Calculated properties

crystal & space group & system & experiment & theory & remark & result \\
\hline
GePbSTe & R3m, #160 & - & - & PET-OMat-S (machine-learned potential) & - & frequency of the lowest Γ-point optical mode (negative values denote imaginary frequencies) 44.87 1/cm \\
K2ClBr & R-3m & -0.5% biaxial strain in the (0001) plane & - & AM05 & - & cell volume per atom 34.2 Å^3/atom \\
Al$_3$Co & P4/mmm, #123 & - & - & DFT-r2SCAN & - & DOS near E$_F$ (about ±0.2 eV) 0.396 states/eV per atom; ⟨v$_F$⟩ 6.269 10⁵ m/s \\
GaO$_3$Sc & Cm, #8 & - & - & MACE-MPA-0+D3(BJ) (machine-learned potential) & - & cell volume per atom 11.9 Å^3/atom \\
HfAgSi2 & P4/nmm & - & - & DFT-PBE & doubtful: it includes the strain energy of another functional's geometry & ΔE$_f$ -0.28 eV atom⁻¹ \\
LiSbTe2 & Fd-3m & - & - & PBE0@PBE & - & theoretical energy band gap 1.86 eV \\
CdMg$_3$O$_4$ & Pm-3m, #221 & at the lattice parameters of Mg$_3$ZnO$_4$ & - & HSEsol & - & theoretical minimum vertical band gap 5.475 eV \\
BSb & - & two-dimensional structure & - & LAK & - & electron affinity 4.11 eV \\
Al$_2$LaLuO$_6$ & P4/mmm, #123 & - & - & DFT-r2SCAN & - & hole effective mass (harmonic mean over directions) 0.838 m_0 \\
IrPtSi$_2$ & P2$_1$/m, #11 & (010) biaxial strain, ε = +2% & - & DFT (LDA) & - & DOS near E$_F$ (about ±0.2 eV) 0.200 states/eV per atom; strain-induced change in total energy 12.40 meV atom⁻¹; mean in-plane normal stress in the tension-positive convention 6.236 GPa \\
O$_6$Pb$_2$TiZr & Cm, #8 & - & - & DFT-PBEsol & - & lattice parameter a 5.937 angstrom; unit-cell parameter b 5.771 angstrom; cell length c 7.933 angstrom; crystallographic density D$_x$ 7.936 g cm⁻³; mean nearest-neighbour distance 2.011 angstrom; lattice angle β of the conventional cell 90.23 deg \\
Ag$_2$MnO$_4$Sn & Pc, #7 & - & - & PBE+U & - & cell volume per atom 16.2 Å^3/atom \\
beta-BrHfN & - & - & BrHfN (Pmmn): volume = 21.12 Å³/atom (diffraction) & r2SCAN+rVV10 & - & cell volume per atom 18.2 Å^3/atom \\
InLiO & P-42m & - & - & DFT-r2SCAN & - & ΔE$_f$ -1.03 eV atom⁻¹ \\
wurtzite AlN & P63mc & - & band gap = 6.1 eV (direct) & DFT-r2SCAN & - & theoretical energy band gap 4.88 eV \\
Al$_2$O$_6$PbSn & R32, #155 & - & - & MACE-MPA-0 (machine-learned potential) & - & ΔE$_f$ -2.11 eV atom⁻¹ \\
Ni4GeSi3 & P21 & at 6 GPa & - & DFT-PBE & - & cell volume per atom 12.2 Å^3/atom \\
CGeSiSn & Cm, #8 & - & - & DFT-r2SCAN & - & DOS near E$_F$ (about ±0.4 eV) 0.160 states/eV per atom \\
Al$_5$BN$_3$P$_3$ & Cm, #8 & under an applied pressure of 6 GPa & - & PET-OMat-S (machine-learned potential) & - & cell volume per atom 13.4 Å^3/atom \\
zincite (OZn) & - & (0001) biaxial strain, ε = +1.5% & unstrained OZn (P63mc): band gap = 3.4 eV & WC & - & theoretical minimum vertical band gap 0.931 eV \\
AlN$_2$W & P3m1, #156 & (0001) biaxial strain, ε = +2.4% & - & DFT-r2SCAN & - & cell volume per atom 11.5 Å^3/atom \\
AlHgInTe$_4$ & I-4, #82 & -1.2% [110] uniaxial strain & - & DFT-PBEsol & - & cell volume per atom 32.5 Å^3/atom \\
C$_2$N$_3$Zr$_5$ & R-3m, #166 & under an applied pressure of 8 GPa & - & DFT-PBEsol & - & cell volume per atom 11.8 Å^3/atom \\
CsCl-type CuTi & - & P4/mmm symmetry prior to optimization & CuTi (P4/nmm): formation enthalpy = -22.2 kJ/mol (powder, calorimetry) & DFT-PBE & - & ΔE$_f$ -0.05 eV atom⁻¹ \\